Simulation summary

Q: What does HSE06@PBE give for zincblende cadmium sulfide?
A: The computed band gap is 1.98 eV.
Measurements on it find a band gap of 2.4 eV (sphalerite).

Task: estimate the DFT-PBEsol result for tetragonal SrZn2Ge2 [I4/mmm] (pressurized to 1.5 GPa).
Answer: computed band gap 0.00 eV
Experiment gives SrZn2Ge2 (I4/mmm) at ambient pressure a band gap of 0 eV (metallic, no gap).

Task: estimate the AM05 result for CsLiTa2O6 [Fm-3m] (at 2.5 GPa).
Answer: computed band gap 2.13 eV

Q: What does GW (G0W0 from PBE) give for α-tin selenide [Pnma] (sheared by +1.2% between the [001] and [100] axes) (remark: doubtful)?
A: The computed band gap is 0.90 eV.
As measured, unstrained SnSe (Pnma) has a band gap of 0.9 eV (approximate).